Calculated properties

formula & symmetry & case & measured & functional & remark & calculated band gap [eV] \\
\hline
ordered Hf$_{0.5}$Ti$_{0.5}$S$_{2}$ & P2/m, No. 10 & ultrathin sheet, thickness 1 layer & - & HSEsol & - & 1.1 \\
TiGeO$_{4}$ & P6$_{3}$mc, No. 186 & - & - & GW (G₀W₀@PBE) & - & 7.0 \\
SnSb$_{2}$Te$_{4}$ & R$\bar{3}$m, No. 166 & - & - & rev-vdW-DF2 & doubtful: the gap is so narrow that the bands may be crossed or inverted & 0.1 \\
AuCdSn$_{2}$(10$\bar{1}$0) surface & P$\bar{3}$m1, No. 164 & 15.6 Å thin film & - & WC & - & 0.0 \\
B2 ruthenium monoaluminide(1 1 0) surface & - & 8.4 Å thin film & bulk RuAl (Pm-3m): band gap = 0 eV (metallic, no gap) & LDA & - & 0.0 \\
TiO$_{2}$ (titanium(IV) oxide) & - & (001)-cut slab, ~9 Å thick, outermost O replaced by Se & - & HSE06 & - & 2.7 \\
PtPb & P63/mmc & - & - & LDA & - & 0.0 \\
NaAlGe(1 0 0) surface & P4/nmm, No. 129 & 4.2 Å thin film & - & PBE & doubtful: the gap is so narrow that the bands may be crossed or inverted & 0.1 \\